Compound; Symmetry; Theory; Remark; Enthalpy of formation [eV per atom]; lab value
Mg4CdS5; I-4m2; GGA-PBEsol; -; -1.26; -
Sn5SSe3Te; R3m; LDA; -; -0.47; -
CaAu2Se2; P-3m1; r²SCAN; -; -0.75; -
In2PBi; P3m1; PET-MAD-S 1.6 (machine-learned potential); -; -0.14; -
Pd2In3; P-3m1, No. 164; optB88-vdW; -; -0.43; formation enthalpy -285 kJ/mol, or -0.5908 eV/atom (300 K, high-temperature direct drop calorimetry)
NbVTa2; Fm-3m, No. 225; GGA-PBEsol; -; 0.04; -
Mg4InGaNb2N8; Pm; r2SCAN+D3(BJ)-ATM; doubtful: it includes the strain energy of another functional's geometry; -1.00; -
Sc2Zr2Au; I4/mmm; HSE; doubtful: it includes the strain energy of another functional's geometry; -0.29; -
Y2SnN2; I4/mmm; HSE; doubtful: it includes the strain energy of another functional's geometry; -1.25; -
YScIn2N4; C2/m, No. 12; WC; doubtful: it includes the strain energy of another functional's geometry; -0.87; -
CsLiGeF6; P312, No. 149; PET-MAD-S 1.6 (machine-learned potential); -; -2.99; -
CdAg6Al; P4/mmm, No. 123; PET-MAD-S 1.6 (machine-learned potential); -; -0.02; -
Zn2Cd3S3Te2; C2, No. 5; r²SCAN; -; -0.72; -
PbBe2ZnSe4; Pm; GGA-PBEsol; -; -0.52; -
Mo2WB2; P4/mbm, No. 127; HSE; doubtful: it includes the strain energy of another functional's geometry; -0.37; -
InGa3Sb3As; Pm, No. 6; r²SCAN; -; -0.26; -
CaLaPdAu; Amm2, No. 38; MACE-MPA-0 (machine-learned potential); -; -0.82; -
HfTiGe2; R-3m, No. 166; TPSS; -; -0.56; -
MoIr2Al; P4/mmm; RPA@r2SCAN; -; -0.65; -
Cs2SnCl2Br2; I4/mmm, No. 139; rSCAN; doubtful: it includes the strain energy of another functional's geometry; -1.72; -
Sc2SbBi; P6_3/mmc, No. 194; SevenNet-l3i5 (machine-learned potential); -; -0.84; -
Na2ThAs2; P-3m1, No. 164; vdW-DF-cx; -; -0.81; -
TlInTeS4; I-4, No. 82; LDA; doubtful: it includes the strain energy of another functional's geometry; -0.27; -
La2RuPd; P4/mmm, No. 123; PET-OMat-S (machine-learned potential); -; -0.46; -
ZrRuNiZn; F-43m, No. 216; GGA-PBEsol; -; -0.36; -
Hg6S2Te3Se; P1, No. 1; r²SCAN; -; -0.20; -
MgCd4S5; I-4; PET-OMAD-S+D3(BJ) (machine-learned potential); -; -0.83; -
CsKTe; F-43m, No. 216; r²SCAN; -; -1.20; -
AlNbO4; Pnc2, No. 30; TPSS; doubtful: it includes the strain energy of another functional's geometry; -2.85; -
Pd2PtSn; P4/mmm, No. 123; MS-B86bl; -; -0.52; -
SnGe2; I4_1/amd, No. 141; vdW-DF-C09; doubtful: it includes the strain energy of another functional's geometry; 0.04; -
WCoAl5; P4/mmm; GGA-PBEsol; -; -0.17; -